Calculated properties

Task: estimate the EDIP (force field) result for 4H-carborundum [P63mc, no. 186] ((0001)-plane biaxial strain: +2.4%, cell clamped out of plane) (remark: without LO-TO splitting).
Answer: top optical phonon 1083 cm-1
Experiment gives unstrained SiC (3-layer polytype, F-43m) a highest zone-centre phonon of 795 cm⁻¹ (Raman).

Task: estimate the MACE-MPA-0 (machine-learned potential) result for La2PbGeO6 [P4/mmm, no. 123] (remark: without LO-TO splitting).
Answer: top optical phonon 624 cm-1

Task: estimate the r2SCAN meta-GGA result for SrNbO3 [Pm-3m, no. 221] (with the lattice vectors of SrTiO3) (remark: without LO-TO splitting).
Answer: top optical phonon 766 cm-1

Task: estimate the PBE+D3 result for AgCuO [Cmme, no. 67] (remark: without LO-TO splitting).
Answer: top optical phonon 647 cm-1